compound & space group & system & functional & result & expt. \\
\hline
Sr₁₂GdBi₁₀Cu₁₂ScS₃₆ & #6 & - & hybrid DFT (HSE06) & calculated energy gap 1.98 eV & - \\
Y₃Rh₂ & #127 & - & DFT-PBEsol & modulus of rigidity 30 GPa; modulus of elasticity 82 GPa & - \\
IrPt₃Si₂ & #31 & - & DFT (r2SCAN) & mean atomic volume 15.1 Å³ per atom & - \\
CsHf₆GaSi₉Te₂ & #115 & - & r2SCAN+rVV10 & mean atomic volume 19.2 Å³ per atom & - \\
indium orthoarsenate (InAsO₄) & #62 & - & r2SCAN+rVV10, averaged at 300 K & direction-averaged hole mass 2.96 m₀ & - \\
CsYTe₂ & #166 & - & hybrid DFT (HSE06) & calculated energy gap 2.02 eV & - \\
Y₂Ni₂O₇ & #227 & temperature: 300, carriers: electrons, doping: 19 & AMSET in r2SCAN+U with spin-orbit coupling & AMSET-calculated electron mobility μe at 300 K 52 cm²/(V s); AMSET-predicted Seebeck coefficient α at 300 K for 10¹⁹ cm⁻³ electron doping -335 uV/K; AMSET-calculated power factor (PF) at 300 K, maximised over electron concentration 32.3 μW/(cm K²) & - \\
Cs2Ir8BeAl5Ge2 & I4/mmm & - & r2SCAN+rVV10 & modulus of rigidity 46 GPa; modulus of elasticity 110 GPa & - \\
alpha-trititanium pentaoxide & - & - & DFT (r2SCAN) & ρ_calc 4.02 g/cc; decomposition energy (negative if stable) 5 meV per atom; electronic density of states at the Fermi level N(EF) 0.33 per eV per atom & Ti3O5 (C2/m): density = 4.24 g/cm³ (298 K) \\
Cs₂Bi₂Ta₂WO₁₂ & #12 & - & r2SCAN+rVV10 & total magnetic moment per atom 0.00 μB/atom & - \\
beryllium telluride (BeTe) & #136 & - & hybrid DFT (HSE06) & ΔHf -0.43 eV/atom & - \\
trisodium niobate (Na₃NbO₄) & #12 & - & DFT (r2SCAN) & stabilization energy due to electron self-trapping 0.79 eV; electron polaron level below the CBM 1.91 eV; Nb-centered electron polaron level depth 1.91 eV & - \\
ScHfO3(OH) & P21/c & - & DFT (r2SCAN) & Wulff-shape surface energy Σγ_hkl A_hkl/ΣA_hkl 0.82 J/m²; percentage of total facet area from the dominant form in the equilibrium morphology 44 %; flatness of the equilibrium crystal habit 2.25; crystal elongation from the Wulff construction 1.04; ECS sphericity 0.80; formation energy of a 5 nm nanoparticle -3.126 eV/atom & - \\
Al₂GeTe & #122 & - & r2SCAN+rVV10 & B0 57 GPa & - \\
PtTa₂O₇ & #15 & - & DFT (r2SCAN) & total magnetic moment per atom 0.00 μB/atom & - \\
Ca₄PdSe₃ & #166 & - & hybrid DFT (HSE06) & calculated energy gap 0.86 eV & - \\
CsErS₂ & #166 & - & DFT (r2SCAN) & ρ_calc 5.32 g/cc; decomposition energy (negative if stable) -67 meV per atom & - \\
NaCaMgCo₂Ge₂ & #129 & - & DFT-PBEsol & ΔHf -0.35 eV/atom & - \\
Cu₂MgGeSe₄ & #121 & - & r2SCAN+rVV10 & ΔHf -0.57 eV/atom & - \\
LiIr & P63/mmc & - & r2SCAN+rVV10 & mean atomic volume 13.1 Å³ per atom & LiIr (P-6m2): volume = 13.36 Å³/atom (diffraction) \\
MgPd₂Ga (111) & #225 & - & DFT (r2SCAN) & surface energy 1.35 J/m² & - \\
NaGdOs₃Si₃ & #129 & - & BEEF-vdW & ΔHf -0.47 eV/atom & - \\
metallic silver (Ag) & #213 & - & r2SCAN+rVV10 & modulus of rigidity 23 GPa; modulus of elasticity 65 GPa & Ag (Fm-3m): shear modulus = 30 GPa (polycrystal, annealed, commercial purity), Young's modulus = 79 GPa (polycrystal, 291 K, worked, static or longitudinal vibrations) \\
Mn₂AlB & #63 & - & DFT (r2SCAN) & ΔHf -0.30 eV/atom & - \\